DFT results

Task: estimate the LDA (VWN) result for VSb2 (I4/mcm).
Answer: mean density of states in a window of roughly ±0.2 eV centred on E_F 0.904 states/eV per atom

Q: What does TPSS give for Zr3S4Te2 (P-3m1, #164) (under an applied pressure of 1.5 GPa)?
A: The mean density of states in a window of roughly ±0.2 eV centred on E_F is 0.253 states/eV per atom.

Task: estimate the rVV10 result for HfZrPtSe6 (P3m1, #156) (+1.12% shear deformation between [11-20] and [1-100]).
Answer: mean density of states in a window of roughly ±0.2 eV centred on E_F 0.098 states/eV per atom, energy relative to the unstrained structure 0.431 meV per atom and shearing stress 0.498 GPa

Q: What does HSE06 give for full-Heusler Co2FeAl (-3.6% uniaxial strain parallel to [001])?
A: The mean density of states in a window of roughly ±0.2 eV centred on E_F is 0.278 states/eV per atom, the spin polarisation of the electronic states near the Fermi level is 2.82 %, the max. atomic spin moment m_s is 3.163 μ_B, the energy relative to the unstrained structure is 9.796 meV per atom and the uniaxial stress (tension positive) is -8.095 GPa.
As measured, CoFe0.5Al0.5 (Pm-3m) has an ordered moment of 2.68 μB (film, 10 nm, for Fe, 300 K, XMCD sum rules).

Task: estimate the HSE06 result for Pt5Pb (Cmmm).
Answer: mean density of states in a window of roughly ±0.2 eV centred on E_F 0.457 states/eV per atom, G_Hill 46.34 GPa, Young's modulus (Voigt–Reuss–Hill average) 129.7 GPa, Poisson's ratio from the Hill-averaged bulk and shear moduli 0.399, v_L (polycrystal) 3.719 km s⁻¹ and polycrystalline shear wave velocity 1.522 km s⁻¹

Task: estimate the mTASK result for Ca2CuO3 (Immm, #71).
Answer: mean density of states in a window of roughly ±0.2 eV centred on E_F 0.106 states/eV per atom

Task: estimate the PBEsol result for Cd4SnSe2Te3 (R3m, #160).
Answer: mean density of states in a window of roughly ±0.2 eV centred on E_F 0.144 states/eV per atom

Q: What does r2SCAN give for InBNAs (R3m, #160)?
A: The mean density of states in a window of roughly ±0.2 eV centred on E_F is 0.028 states/eV per atom.